According to DFT-PBEsol, Zr3AgAu5Al3 (space group Imm2) (remark: without LO-TO splitting) has a top optical phonon of 255 cm⁻¹. According to DFT-PBEsol, Ca3Cd6BiSb2 (space group C2/m) has a lowest optical phonon at the zone centre (negative if imaginary) of 26.86 cm⁻¹. At the DFT (r2SCAN) level, BaAu2O4 (space group I4_1/a, #88) (+2.4% uniaxial strain along [001], other dimensions held) shows a theoretical band gap of 1.69 eV. According to mBEEF, rock-salt SrS (space group Fm-3m) (+1.6% uniaxial strain along [111]) has a volume of 28.3 Å³ per atom. In the lab, unstrained SrS (Fm-3m) shows a volume of 27.26 Å³/atom (diffraction).